Simulation summary

Task: estimate the HSEsol, of the electrons alone, at long wavelengths result for tetragonal AlZnLiAs₂ [P4̄m2, no. 115].
Answer: birefringence 0.036 and refractive index 2.999

Q: What does PBEsol give for YZrRh [Pnma]?
A: The shear modulus is 29 GPa and the Young's modulus is 80 GPa.

Q: What does r2SCAN+U give for AgNiVO4 [Pnma]?
A: The density is 5.71 g/cm³ and the energy above competing phases is 29 meV/atom.

Q: What does r2SCAN+rVV10 give for orthorhombic Au₂BaSiSe₄ [I222, no. 23]?
A: The net magnetic moment is 0.00 μB/atom.

Q: What does PBEsol give for the (100) facet of monoclinic Be₂Ge₅N₈ [P2₁/m, no. 11]?
A: The surface energy is 1.16 J/m2.

Q: What does rev-vdW-DF2 give for tetragonal ZrSiSe (zirconium silicon selenide) [P4/nmm, no. 129]?
A: The volume is 18.5 Å³/atom.
Measurements on it find a volume of 18.30 Å³/atom (diffraction).

Task: estimate the r²SCAN result for NbGe2 [I4/mmm].
Answer: density 8.11 g/cm³, cohesive energy 4.97 eV/atom and states at Fermi level 0.288 per eV per atom
Experiment gives NbGe2 (CrSi2 type, P6222) a density of 8.295 g/cm³ (X-ray density).

Q: What does r²SCAN give for trigonal ordered Rb₀.₇₅K₀.₂₅AuZn [P3̄m1, no. 164]?
A: The volume is 31.2 Å³/atom.

Task: estimate the r2SCAN+rVV10 result for tetragonal AlAuO₂ [P4₂/mmc, no. 131].
Answer: density 7.86 g/cm³, energy above competing phases 181 meV/atom and cohesive energy 5.27 eV/atom

Task: estimate the r²SCAN result for monoclinic VLa₂LiO₆ [C2, no. 5].
Answer: net magnetic moment 0.00 μB/atom

Q: What does r²SCAN give for the (320) facet of orthorhombic BeSiP₂ [Pna2₁, no. 33] (remark: may be polar)?
A: The surface energy is 1.15 J/m2.

Q: What does RPBE against the same mixture relaxed again give for Lu2Ta3N4 [P63/mmc] (compare: mixture)?
A: The energy in RPBE above the mixture of its competing phases is 38 meV per atom.

Q: What does r²SCAN give for Cs4HgGa12Sb6P4 [I-42m]?
A: The shear modulus is 38 GPa and the Young's modulus is 91 GPa.

Task: estimate the r²SCAN result for the (101̄2) facet of WC-type hafnium monosulfide [P6̄m2, no. 187].
Answer: surface energy 1.74 J/m2

Task: estimate the r²SCAN result for cubic Co₁₀FeB₃ [Fm3̄m, no. 225].
Answer: volume 9.9 Å³/atom

Task: estimate the r2SCAN+rVV10 result for tetragonal Al₂MgTe₄ [I4̄2m, no. 121].
Answer: density 4.37 g/cm³, energy above competing phases 17 meV/atom and cohesive energy 3.43 eV/atom